Calculated properties

Within MACE-MPA-0 (machine-learned potential), Fe6CGe2 (space group P-62m) is found to have an atomic volume of 11.0 Å³/atom.
C12H30I4N2 (space group C2/m) (at 6 GPa) was studied in SevenNet-0+D3(BJ) (machine-learned potential), where its atomic volume equals 8.3 Å³/atom. When C12H30I4N2 (C2/m) at ambient pressure is measured, the volume is 11.72 Å³/atom (295 K, diffraction).